Simulation summary

crystal	space group	case	functional	remark	result	measured
rock-salt strontium oxide	Fm3̄m	-	r2SCAN+D3(BJ)	-	ε(0) 16.3	static permittivity 13.3 (cubic)
2H-SiC	P63mc	+0.75% biaxial strain in the (11-20) plane	DFT-PBEsol	without LO-TO splitting	highest Γ-point phonon frequency 811 1/cm	unstrained SiC (3-layer polytype, F-43m): highest zone-centre phonon 795 cm⁻¹ (Raman)
IrO₃Sr₂	Immm	-	DFT-PBEsol	-	N(E) within ~0.2 eV of EF 0.246 states/eV per atom; GH 68.01 GPa; polycrystalline Young's modulus (Hill) 172.0 GPa; isotropic Poisson ratio (VRH) 0.265; polycrystalline longitudinal sound velocity 5.229 km s⁻¹; polycrystalline shear wave velocity 2.959 km s⁻¹	-
AlBi₃In₂	Cm	-	DFT (LDA)	-	V/N 27.3 Å³/atom	-
vanadium monoselenide (VSe)	P6₃/mmc	-1% uniaxial strain along [0001]	MACE-MPA-0 (machine-learned potential)	not the ground state	wavenumber of the lowest-lying optical phonon at the Brillouin zone centre (negative if imaginary) 158.7 1/cm	-
Ca₂HfSb₄Zr	P2/m	-	DFT-PBEsol	-	V/N 27.0 Å³/atom	-
Cu₃V	Fm3̄m	-	DFT-r2SCAN	-	N(E) within ~0.2 eV of EF 0.538 states/eV per atom; average vF 2.918 10⁵ m/s	-
In₃Sc₃Se₈Zr	R3̄m	-	DFT-PBEsol	-	C44 27.24 GPa; isotropic Poisson ratio (VRH) 0.214; polycrystalline longitudinal sound velocity 3.797 km s⁻¹; polycrystalline shear wave velocity 2.290 km s⁻¹; Debye temperature from elastic constants 256.9 K	-